r²SCAN run on CrMn₂N₄ (Fd3̄m) finished: mean atomic volume = 9.7 Å3/atom
r²SCAN+U run on OsCrBa₂O₆ (P6₃/mmc) finished: enthalpy of formation = -2.41 eV/atom
r²SCAN run on YGa2 (Fd-3m) finished: mean atomic volume = 19.4 Å3/atom; vs lab value: YGa2 (P6/mmm): volume 21.05 Å³/atom (diffraction)
PBEsol against the same mixture run on Rb2PtCl4 (P4/mmm), compare: mixture finished: energy above the competing phase assemblage at the GGA-PBEsol level = 6 meV per atom
r²SCAN+rVV10 run on Na2CdSe2 (P2/m) finished: total magnetic moment per atom = 0.00 μB per atom
HSE06 run on In₂NF₃ (I4̄2d) finished: enthalpy of formation = -1.60 eV/atom
PBE run on Cr₃N₂H (R3̄m) finished: bulk modulus B0 = 242 GPa
r²SCAN run on Sc₂Ba₂O₅ (Pbam) finished: enthalpy of formation = -3.42 eV/atom
r²SCAN run on Sn₃Sc₂Y₃ (P6₃/mcm) finished: mass density = 5.63 g/cm3, energy relative to competing phases = -9 meV per atom, cohesive energy per atom = 4.61 eV/atom, density of states at the Fermi level = 0.49 per eV per atom
r²SCAN run on NH4MnAs3S6 (R3) finished: enthalpy of formation = -0.38 eV/atom
r²SCAN+rVV10 run on FeIBrF (P4̄m2) finished: total magnetic moment per atom = 0.00 μB per atom
r²SCAN run on AuCo₄Zr (F4̄3m) finished: enthalpy of formation = -0.19 eV/atom
r²SCAN run on MnBaSi (P4/nmm) finished: shear modulus = 22.8 GPa, Young modulus = 54 GPa
HSE06 run on Ti₃Ac₂Si₂O₁₃ (Cm) finished: calculated band gap = 4.69 eV
r²SCAN run on TaRuNa₂O₆ (R3) finished: calculated minimum direct band gap = 1.62 eV
r²SCAN+U run on Cs2Co2O5 (Aea2) finished: mass density = 3.99 g/cm3